## intermetallic ZrPd14Bi [No. 123], neutral vacant palladium site (Va_Pd) (site 2 of 5), 32-atom cell, from the pure elements
GGA-PBEsol results
E_form: 1.27 eV

## fergusonite calcium molybdenum oxide
GGA-PBEsol results
theoretical largest gap near E_F: 3.376 eV
theoretical HOMO-LUMO gap: 3.376 eV
lab value: CaMoO4 (tetragonal scheelite, I41/a): band gap = 3.79 eV (powder, UV-vis diffuse reflectance)

## InGaPSb [No. 25], neutral antisite antimony on the gallium sublattice (Sb_Ga) (next to 2 P and 2 Sb), 32-atom cell, from the pure elements
GGA-PBEsol results
E_form: 1.36 eV

## intermetallic MgRu2Sn2 [No. 127], neutral vacant ruthenium site (Va_Ru), 30-atom cell, from the pure elements
HSE results
remark: doubtful: it includes the strain energy of another functional's geometry
E_form: 0.36 eV